First-principles data

rhombohedral AlLaO3 (11-20) surface, 10.7 Å film; PBE+D3; conduction band minimum below the vacuum level 2.42 eV
BiNbLi2O6 (11-20) surface [R-3, #148], 7.9 Å film; GGA-PBE; mean nearest-neighbour distance 1.950 Å; separation of the film's two opposite outermost atomic planes 7.243 Å; separation of the closest pair of atoms 1.775 Å
GaBAl6P8 [P1, #1]; GGA-PBEsol (remark: doubtful); conduction-band effective mass 0.44 m₀
Al3Cu [C2/m, #12], neutral Al_Cu center, 48-atom cell; DFT-LDA; near-Fermi-level density of states (DOS, window half-width ≈ 0.4 eV) 0.324 states/eV per atom
ordered W0.5Mo0.5Se2 [C2/m, #12]; r²SCAN+D3(BJ); calculated E_g^dir 1.440 eV; vs experiment: W0.5Mo0.5Se2 (alloy, P63/mmc): smallest direct gap = 1.56 eV (optical absorption at room temperature)
Mo2WC3 (11-20) surface [P-6m2, #187], 7.2 Å film; DFT-LDA; electron work function 4.70 eV
HfSnGe2 [R3m, #160]; revPBE; near-Fermi-level density of states (DOS, window half-width ≈ 0.4 eV) 0.266 states/eV per atom
AlTaCSi [R3m], (11-20) surface, 7.6 Å film; AM05; near-Fermi-level density of states (DOS, window half-width ≈ 0.2 eV) 0.205 states/eV per atom
SnHfSe4 [P2/m, #10], 2D slab, 3 layers; PBE+D3(BJ); electron work function 5.83 eV
Cd2PCl (11-20) surface [P3m1, #156], 4.3 Å film; GGA-PBE; IP 5.48 eV
Ga5InP3As3 (10-10) surface [P31m, #157], 6.0 Å film; GGA-PBE; conduction band minimum below the vacuum level 4.48 eV
trigonal Se [P3_221, #154]; PBE+D4; calculated widest band gap in the vicinity of the Fermi level 0.402 eV; calculated energy gap between occupied and unoccupied states 0.402 eV; vs experiment: band gap = 1.8 eV (grey (trigonal))
Ga6TeSe2S3, 2D slab; GGA-PBE (remark: doubtful: the cell and its end members may not have kept one structure); mixing energy relative to isostructural Ga2SeS and Ga2TeS sheets -2.926 meV/atom
SiO2, slab cut parallel to the (001) plane, about 9 Å thick, with Se for the outermost O; PBE0@PBE; calculated E_g^dir 4.386 eV
MoHfSi (0 0 1) surface [Pnma, #62], 16.4 Å film; SevenNet-0 (machine-learned potential); surface energy σ 2.28 J/m2
Bi2AgLiI8 [C2/m, #12]; r²SCAN; calculated electronic band gap 1.21 eV